AgAlO2 (R-3m): theory against experiment

### Lattice constant c
| source | value | notes |
|---|---|---|
| DFT (r2SCAN) | 17.67 Å | calculated |
| DFT (PBEsol) | 17.59 Å | calculated |
| DFT-LDA | 17.4 Å | calculated |
| lab | 18.27 Å | - |

### Highest zone-center phonon (calculated without LO-TO splitting)
| source | value | notes |
|---|---|---|
| MACE-MPA-0 (machine-learned potential) | 591.7 cm⁻¹ | calculated |
| DFT-LDA | 622.3 cm⁻¹ | calculated |
| DFT (PBEsol) | 603.2 cm⁻¹ | calculated |
| lab | 711 cm⁻¹ | 3-layer polytype, powder, Raman |

### Band gap
| source | value | notes |
|---|---|---|
| DFT-LDA | 1.05 eV | calculated |
| DFT (r2SCAN) | 1.38 eV | calculated |
| HSE06@PBE | 2.52 eV | calculated |
| mBJ | 2.45 eV | calculated |
| DFT (PBE) | 0.82 eV | calculated |
| WC | 0.91 eV | calculated |
| rSCAN | 1.38 eV | calculated |
| PW91 | 1.11 eV | calculated |
| DFT (PBEsol) | 0.91 eV | calculated |
| optB88-vdW | 1.02 eV | calculated |
| lab | 3.2 eV | 3-layer polytype, powder, diffuse reflectance |
| lab | 3.6 eV | optical gap, powder, diffuse reflectance |

### Lattice constant a
| source | value | notes |
|---|---|---|
| DFT (r2SCAN) | 2.859 Å | calculated |
| DFT-LDA | 2.831 Å | calculated |
| DFT (PBEsol) | 2.859 Å | calculated |
| lab | 2.887 Å | 3-layer polytype, powder XRD |